Calculated properties

Q: What does r2SCAN give for Rh2Ga2Ge (space group P-3m1)?
A: The crystallographic density D<sub>x</sub> is 8.955 g/cm³, the mean nearest-neighbour distance is 2.514 Å, the cell length a is 4.134 Å, the c-axis lattice parameter is 5.237 Å and the average distance from the Rh site to its 11 nearest neighbors is 2.663 Å.

Q: What does MACE-MPA-0 (machine-learned potential) give for HgBiOS (space group C2)?
A: The lowest Γ-point phonon frequency excluding acoustic modes (imaginary reported as negative) is 15.35 cm^-1.

Q: What does r2SCAN give for TiNbP<sub>2</sub> (space group #160) (with the lattice vectors of ScNbP<sub>2</sub>)?
A: The mean nearest-neighbour distance is 2.560 Å and the average distance from the Ti site to its 6 nearest neighbors is 2.578 Å.

Task: estimate the PBEsol result for MgNb<sub>2</sub>O<sub>6</sub> (space group #60).
Answer: E<sub>form</sub> -2.80 eV/atom
In experiments on it, the formation enthalpy is -2576 kJ/mol (powder, DSC heat of reaction of MgO with Nb2O5).